First-principles data

With VASP (PBEsol), we obtain for WS2 with a MoS2 content of 25% and titanium doping of 10^17.5 cm⁻³, for a growth temperature of 1025 °C and an anion share of 1 (remark: an upper limit) a base-10 logarithm of the compensating charge per cubic centimeter of 12. With HSE06, with the vacuum from r2SCAN+rVV10, we obtain for Cu1 K3 O2(100) surface (space group I4/mmm) an ionization potential from the HSE06 hybrid functional of 3.79 eV and a HSE06 electron affinity of 1.02 eV. With r2SCAN+rVV10, we obtain for Cs1 P2 Rh1 Ru1 (space group I-4m2) a mean atomic volume of 22 Å^3/atom. With RPBE, we obtain for B1 Co2 Gd1 Ni2(001) surface (space group Cmm2) a dissociation barrier of adsorbed N2 (RPBE) of 2.00 eV, a RPBE activation energy for N2 dissociation from the gas phase of 1.46 eV, a RPBE energy of N2 fragments coadsorbed on neighboring sites of 0.80 eV, a N2 dissociation TS energy (RPBE) of 1.46 eV and a RPBE molecular adsorption energy of N2 of -0.55 eV. Calculations on Ga3 Pd1 Sr1 (space group Cmcm) with r2SCAN yield an enthalpy of formation of -0.7 eV/atom. With r2SCAN+rVV10, we obtain for indium(I) chloride (space group P63/mmc) a mean atomic volume of 39 Å^3/atom. In the lab, InCl (P213) shows a volume of 29.56 Å³/atom (diffraction). With r2SCAN+rVV10, we obtain for Al1 As1 Ca2 O6 (space group Fm-3m) a mean atomic volume of 10 Å^3/atom. Calculations on SiO2 (ATO, 295 K, 8 bar) (CF4 alone) with our DFT code (PBE-D4) yield a barrier for diffusion through the framework of 1.11 RT. With PBE, we obtain for CsLu2In8 (space group P4/mmm) (no spin) a mass density of 6.98 g/cm³, an E_coh per atom of 2.74 eV/atom and a Fermi-level density of states of 0.45 per eV per atom. Calculations on Al1 La2 Rh2 (space group C2/c) with PBEsol yield a mass density of 7.89 g/cm³ and a Fermi-level density of states of 0.56 per eV per atom. With r2SCAN+rVV10, we obtain for Cl6 In1 Tl1(021) surface (space group C2) a γ_surf of 0.2 J m-2. With vdW-DF3-opt2, we obtain for cesium silver bismuth chloride double perovskite (space group Fm-3m) an enthalpy of formation of -1.5 eV/atom. With r2SCAN+rVV10, we obtain for Cl6 Li2 Pb1 (space group P-31m) an enthalpy of formation of -1.4 eV/atom. Calculations on Be1 Ge2 O7 Sr2 (space group P-421m) with r2SCAN yield a magnetization M of 0.0 μB/atom. With HSE06+D3, we obtain for F8 O16 Sb2 Te5 (space group P21/c) a calculated direct gap E_g^dir of 3.38 eV, a mass density of 5.72 g/cm³ and a signed distance to the hull of all other phases (positive above) of 25 meV per atom. Calculations on the (001) surface of CsAu2Sn2 (space group I4/mmm) (another cut) with r2SCAN (remark: perhaps lowered by a distortion) yield a γ_surf of 0.3 J m-2. Calculations on Ba3 Ge1 O1 (space group Pm-3m) with PBE yield a calculated bandgap energy of 0.0 eV. Experiment gives Ba3 Ge1 O1 (orthorhombic inverse perovskite, Pnma) a band gap of 0.58 eV (ceramic, 300 K, diffuse reflectance). With r2SCAN, we obtain for BaAgAs (space group P4/nmm) a mean atomic volume of 27 Å^3/atom. Experimentally, BaAgAs (P63/mmc) has a volume of 27.32 Å³/atom (diffraction). With r2SCAN, we obtain for the (001) surface of Sr3Sn2O7 (space group I4/mmm) a γ_surf of 0.9 J m-2. Calculations on AcOF (space group F-43m) with r2SCAN yield a mean atomic volume of 18 Å^3/atom. With r2SCAN, we obtain for Ir2 Lu1 Y1 (space group Fm-3m) a magnetization M of 0.0 μB/atom. Calculations on sodium-doped CuGaSe2 with a dopant concentration of 10^18 cm⁻³, grown at 575 °C with anion and copper shares of 1 and 1 respectively with VASP (PBEsol) yield a base-10 logarithm of the hole concentration per cm³ of 20.85, an acceptor ionization energy of 0.0408 eV and a base-10 logarithm of the compensating charge per cubic centimeter of 18.56. With r2SCAN, we obtain for Ac1 Ca3 Cu3 Si3 (space group P21/m) a mass density of 4.55 g/cm³, a signed distance to the hull of all other phases (positive above) of 18 meV per atom, an E_coh per atom of 4.01 eV/atom and a Fermi-level density of states of 0.36 per eV per atom. With B3LYP-D3(BJ), we obtain for SiMeEt(NCC(F)(F)F)2, 150 °C an energy of the transition state on the oxide of 0.46 eV and an energy change for the reaction on oxide of -0.75 eV. Calculations on B1 O3 Rh1 (space group R-3c) (start: r²SCAN) with GW (G0W0 from r2SCAN) yield a calculated bandgap energy of 2.8 eV. Calculations on Be3 Br1 I1 Te2 (space group I-42d) with r2SCAN yield an enthalpy of formation of -0.6 eV/atom. With HSE06, we obtain for sodium yttrium sulfide (space group R-3m) a calculated direct gap E_g^dir of 4.18 eV. Calculations on Ba1 O5 Si1 Sr2 (space group I4/mcm) with r2SCAN yield a mean atomic volume of 15 Å^3/atom. With VASP (PBE), we obtain for NiSi2 on Si, type A, doped to 3 × 10²⁰ cm⁻³ an electron barrier height of 0.312 eV, a depth of the Fermi energy within the bands of the slab itself of 0.00 eV and a log10 of the p-type contact resistance-area product of -8.88 Ω cm². With r2SCAN, we obtain for pre-perovskite PbTiO3 (space group I4/m) a mean atomic volume of 15 Å^3/atom. When PbTiO3 (I4/m) is measured, the volume is 14.65 Å³/atom (293 K, diffraction). Calculations on NaSr2GdO4 (space group Cmmm) with r2SCAN yield a mean atomic volume of 16 Å^3/atom. Calculations on NaCl-type barium telluride(111) surface with HSE06, with the vacuum from r2SCAN+rVV10 yield an ionization potential from the HSE06 hybrid functional of 2.83 eV and a HSE06 electron affinity of 0.52 eV. Experimentally, BaTe (cubic, Fm-3m) has an ionisation energy of 4.8 eV (298 K, photoelectric threshold) and an electron affinity of 1.43 eV (298 K).